Within r2SCAN, Y2AsSe (P4/mmm) is found to have a net moment of 0.00 μB per atom.
the (11-20) NiAuBi₂ surface (P-3m1) (without spin polarization) was studied in r2SCAN+rVV10, where its surface energy equals 0.87 J/m².
LiLa2S3 (C2/m) was studied in r2SCAN (remark: 96% if the elements aren't told apart), where its share of the equilibrium shape on its main form of face equals 64 %.
Within r2SCAN+rVV10, BiFeO (P2/c) is found to have a largest atomic moment of 3.30 μB, a magnetisation of 0.00 T, a size of the spin polarisation at Fermi level of 0.00 % and a lead of parallel spins over the best other order of -64 meV per magnetic atom.
YCuTe₂ (P2/m) was studied in HSE06, where its calculated least direct gap equals 1.16 eV and its calculated band gap with spin-orbit coupling equals 0.42 eV. As measured, YCuTe2 (low-temperature trigonal, P-3m1) has a band gap of 0.6 eV (ceramic).
YAu₃Ga (Pnma) was studied in r2SCAN, where its volume equals 19.5 Å³ per atom.
the (001) ZrTaN surface (P4/nmm) was studied in r2SCAN, where its adsorption energy of whole H2O in r2SCAN equals -0.69 eV.
tungstic oxide (P2₁/c) was studied in the study of doping limits (r2SCAN, against HSE06's band edges), where its n-type doping limit below the conduction-band bottom equals -0.84 eV and its p-type doping limit above the valence-band top equals 1.58 eV.
CuCd₂GaTe₄ (Pmn2₁) was studied in r2SCAN, where its net moment equals 0.00 μB per atom.
the (221) L12 FeNi₃ surface (Pm-3m) was studied in r2SCAN, where its work function equals 4.56 eV.
Lu₂ZrO₅ (C2/c) was studied in the study of doping limits (r2SCAN, against HSE06's band edges), where its p-type doping limit above the valence-band top equals 2.18 eV, its n-type doping limit below the conduction-band bottom equals 0.84 eV and its lower doping limit equals 0.84 eV.
the (111) Cr3Si-type trimolybdenum silicide surface was studied in r2SCAN+rVV10, where its work function equals 4.23 eV.
the (100) Cu₂InBSe₄ surface (I-4) was studied in r2SCAN, where its surface energy equals 0.62 J/m².
the (111) SiPN₃ surface (Cc) was studied in r2SCAN (remark: may be polar), where its surface energy equals 2.22 J/m².
Ca3In2Br8 (C2/m) was studied in a hybrid's calculation of manganese's light (HSE06 ΔSCF on r2SCAN+U's structure, scaled to measurement), where its energy of Mn²⁺'s emission equals 1.995 eV.
Within r2SCAN, the (20-21) NaPd₆Si₄ surface (P-6m2) is found to have a surface energy of 1.08 J/m².
TaCu₂ (P6/mmm) was studied in r2SCAN, where its energy of the cheapest swap of two unlike atoms equals 2.41 eV.
The (110) surface of CuAlTeS (I212121) was studied in r2SCAN+rVV10, where its semilocal ionisation energy equals 5.29 eV and its semilocal electron affinity equals 4.14 eV.
Within r2SCAN+rVV10, CdZnTe2 (P-4m2) is found to have an elongation of the equilibrium shape of 1, a flatness of the equilibrium shape of 1.02, a share of the equilibrium shape on its main form of face of 66 %, a mean surface energy of the equilibrium shape of 0.40 J/m², a formation energy of a 5 nm particle of -0.412 eV per atom and a sphericity of the equilibrium shape of 0.91.
Within r2SCAN, the (100) ZnZr₆N₃ surface (P2₁/m) is found to have a work function of 3.76 eV.
the (010) CaHg₂Te₃ surface (Cc) was studied in the study of adsorption in HSE06+D4 (starting from r2SCAN+rVV10's structures), where its adsorption energy of S by HSE06+D4 equals -0.07 eV.
Within r2SCAN+rVV10, the (110) CaTlBi₂ surface (P4/mmm) is found to have a work function of 3.79 eV.
the (100) NiGeSb surface (P2₁/c) (without spin polarization) was studied in r2SCAN, where its work function equals 4.72 eV.
The (201) surface of K2ZnSiTe4 (I-42m) was studied in r2SCAN+rVV10, where its surface energy equals 0.40 J/m².
Within r2SCAN+rVV10, BaEr₂Se₄ (Pnma) is found to have a shear modulus of 32 GPa and a Young's modulus of 82 GPa.
Within r2SCAN+U ΔSCF, scaled to measurement, barium magnesium carbonate (R-3c) is found to have an estimated energy of Ce³⁺'s lowest 4f-5d absorption of 3.87 eV.
Within r2SCAN+rVV10, against HSE06's band edges, interstitial Co in MgZnSn₂As₄ (I-4) is found to have a defect's donor level, below the conduction-band bottom of 0.07 eV and a defect's deepest level, from the nearer band edge of 0.11 eV.
Within r2SCAN, Sc₄Te₃ (Cmmm) is found to have a largest atomic moment of 0.59 μB, a magnetisation of 0.00 T, a size of the spin polarisation at Fermi level of 0.00 % and a lead of parallel spins over the best other order of -65 meV per magnetic atom.
the (10-1) K₂LiTa₆O₁₂(PO₄)₃ surface (P1) was studied in r2SCAN, where its surface energy equals 0.88 J/m².
Within r2SCAN, the (114) PrBi₇Zr₆O₂₄ surface (P1) is found to have a surface energy of 1.03 J/m².
the (011) Zr₃AgN surface (Cmcm) was studied in r2SCAN, where its work function equals 3.59 eV.
Within r2SCAN+rVV10, Pr₃NSe₃ (Pnma) is found to have a density-of-states mass of the electrons of 0.62 mₑ, a density-of-states mass of the holes of 0.95 mₑ, an electrons' least distance to the next band, among the states near their edge of 0.24 eV, an electron mass in the lightest direction of 0.28 mₑ, an electron mass in the heaviest direction of 1.08 mₑ and a distance from the electrons' edge to the other spin's of 0.00 eV.